Experimentally, KH (Fm-3m) has a = 5.71 Å (rock salt). With vdW-DF2, we obtain for rocksalt potassium hydride a length of lattice vector a of 5.662 Å.

In experiments on CsNbB2O6 (Pmn21), a = 7.527, b = 3.988, c = 9.717 Å (diffraction, on the paper's own axes). With rVV10, we obtain for CsNbB2O6 [Pmn21, no. 31] a length of lattice vector a of 7.612 Å, a b of 4.003 Å and a cell length c of 9.774 Å.

As measured, CePt (Cmcm) has a = 3.884, b = 10.845, c = 4.516 Å (diffraction, on the paper's own axes). Calculations on CePt [Cmcm] with AM05 yield a length of lattice vector a of 3.789 Å, a b of 10.921 Å and a cell length c of 4.344 Å.

As measured, TlSe (I4/mcm) has a = 8.04, c = 7.01 Å (TlSe type). Calculations on tetragonal thallium monoselenide [I4/mcm, no. 140] with DFT (LDA) yield a length of lattice vector a of 7.809 Å and a cell length c of 6.880 Å.

In the lab, Ti2AlN (P63/mmc) shows a = 2.991, c = 13.619 Å (H phase). Calculations on Ti2AlN MAX phase with HSEsol yield a length of lattice vector a of 2.942 Å and a cell length c of 13.490 Å.

When Ca3Cr2Si3O12 (Ia-3d) is measured, a = 11.97 Å (uvarovite). Calculations on uvarovite (Ca3Cr2Si3O12) with DFT-PBE yield a length of lattice vector a of 12.112 Å.

When RbCl (Fm-3m) is measured, a = 6.581 Å (298 K). With MS2, we obtain for rocksalt rubidium chloride [Fm-3m, no. 225] a length of lattice vector a of 6.593 Å.

As measured, CsH (Fm-3m) has a = 6.38 Å (NaCl type (B1)). With revTPSS, we obtain for rocksalt cesium hydride [Fm-3m, no. 225] a length of lattice vector a of 6.379 Å.

Measurements on WCl4 (C2/m) find a = 11.782, b = 6.475, c = 8.062 Å (single crystal, single-crystal X-ray diffraction, on the paper's own axes). Calculations on WCl4 (tungsten tetrachloride) [C2/m, no. 12] with r²SCAN0 yield a length of lattice vector a of 12.259 Å, a b of 6.427 Å, a cell length c of 8.292 Å and a beta of 130.55 deg.

Experimentally, OsTe2 (Pa-3) has a = 6.38 Å (C2 (pyrite type), diffraction). With DFT-PBE, we obtain for OsTe2 (osmium ditelluride) [Pa-3, no. 205] a length of lattice vector a of 6.472 Å.

Experiment gives UAs2 (P4/nmm) a = 3.96, c = 8.12 Å (X-ray diffraction). With revPBE+D3, we obtain for UAs2 [P4/nmm] a length of lattice vector a of 3.896 Å and a cell length c of 7.868 Å.

With HSE06+D3, we obtain for Heusler Pd2HfGa a length of lattice vector a of 6.290 Å.

Measurements on YFe3 (R-3m) find a = 5.133, c = 24.6 Å (PuNi3 type). Calculations on intermetallic YFe3 [R-3m, no. 166] with DFT-PBE yield a length of lattice vector a of 5.087 Å and a cell length c of 24.260 Å.

As measured, CeSi (Pnma) has a = 8.3, b = 3.955, c = 5.952 Å (diffraction, on the paper's own axes). Calculations on CeSi (cerium monosilicide) [Pnma, no. 62] with vdW-DF3-opt2 yield a length of lattice vector a of 8.165 Å, a b of 3.866 Å and a cell length c of 5.810 Å.

Calculations on intermetallic TaPt3 [P21/m, no. 11] with DFT-PBE yield a length of lattice vector a of 4.928 Å, a b of 5.601 Å, a cell length c of 9.387 Å and a beta of 100.61 deg.

Experimentally, CoBr2 (P-3m1) has a = 3.728 Å (CdI2 type). Calculations on CoBr2 [P-3m1] with vdW-DF3-opt2 yield a length of lattice vector a of 3.679 Å and a cell length c of 5.947 Å.

Experimentally, PdAl (Pm-3m) has a = 3.036 Å (CsCl type, high-temperature phase). With optB86b-vdW, we obtain for B2 PdAl [Pm-3m] a length of lattice vector a of 3.059 Å.

As measured, Co2VGa (Fm-3m) has a = 5.779 Å. With B3LYP, we obtain for Co2VGa [Fm-3m] a length of lattice vector a of 5.805 Å.

Experimentally, CaGeO3 (Pnma) has a = 5.27 Å (single crystal, 295 K, single-crystal XRD, on the paper's own axes). Calculations on orthorhombic calcium metagermanate perovskite with optB88-vdW yield a length of lattice vector a of 5.351 Å, a b of 7.512 Å and a cell length c of 5.303 Å.

Experiment gives Y2Mo4O15 (P21/c) a = 6.811, b = 9.583, c = 10.512 Å (monoclinic, single crystal, 293 K, single-crystal X-ray diffraction, on the paper's own axes). Calculations on yttrium molybdenum oxide (Y2Mo4O15) [P21/c, no. 14] with HSE06+D3 (remark: D3 may have made this false) yield a length of lattice vector a of 6.746 Å, a b of 9.532 Å, a cell length c of 10.449 Å and a beta of 105.66 deg.

Experiment gives ScF3 (Pm-3m) a = 4.011 Å (ReO3 type, 298 K). Calculations on cubic scandium fluoride with DFT (r2SCAN) yield a length of lattice vector a of 4.028 Å.

In the lab, In (I4/mmm) shows a = 3.25, c = 4.95 Å (A6, body-centred tetragonal cell). Calculations on In (indium) [I4/mmm, no. 139] with BLYP yield a length of lattice vector a of 3.396 Å and a cell length c of 5.374 Å.

Measurements on ScN (Fm-3m) find a = 4.5 Å (rock salt). Calculations on cubic scandium nitride with DFT (r2SCAN) yield a length of lattice vector a of 4.498 Å.

In experiments on PtSb2 (Pa-3), a = 6.43 Å (powder X-ray diffraction with silicon standard). With RPBE, we obtain for pyrite-type PtSb2 [Pa-3] a length of lattice vector a of 6.597 Å.

In the lab, BaCoF4 (Cmc21) shows a = 4.21, b = 14.628, c = 5.852 Å (diffraction, on the paper's own axes). Calculations on barium cobalt fluoride (BaCoF4) [Cmc21, no. 36] with revPBE yield a length of lattice vector a of 4.263 Å, a b of 15.260 Å and a cell length c of 6.011 Å.

Measurements on MgF2 (P42/mnm) find a = 4.623, c = 3.052 Å (tetragonal, 298 K). With PBE+D3, we obtain for rutile magnesium fluoride [P42/mnm, no. 136] a length of lattice vector a of 4.658 Å and a cell length c of 3.076 Å.

Measurements on NiTe2 (P-3m1) find a = 3.869, c = 5.308 Å (melonite, cadmium iodide type). With AM05, we obtain for 1T-nickel ditelluride [P-3m1, no. 164] a length of lattice vector a of 3.831 Å and a cell length c of 5.148 Å.

Experiment gives NbPt3 (P21/m) b = 5.537 Å (on the paper's own axes). Calculations on NbPt3 [P21/m] with r²SCAN+D3 yield a length of lattice vector a of 4.874 Å, a b of 5.543 Å, a cell length c of 9.300 Å and a beta of 100.64 deg.

Experiment gives CsCl (Pm-3m) a = 4.115 Å (CsCl type). With MS2, we obtain for B2 cesium chloride a length of lattice vector a of 4.141 Å.

When HfGeO4 (I41/a) is measured, a = 4.862, c = 10.497 Å. With LAK, we obtain for HfGeO4 (hafnium germanate) [I41/a, no. 88] a length of lattice vector a of 4.887 Å and a cell length c of 10.615 Å.

Measurements on ScCo2 (Fd-3m) find a = 6.89 Å (diffraction). Calculations on intermetallic ScCo2 [Fd-3m, no. 227] with vdW-DF-cx yield a length of lattice vector a of 6.792 Å.

In the lab, NbFe2 (P63/mmc) shows a = 4.82, c = 7.87 Å (MgZn2 type (C14)). With r²SCANh, we obtain for hexagonal Laves phase NbFe2 a length of lattice vector a of 4.935 Å and a cell length c of 7.997 Å.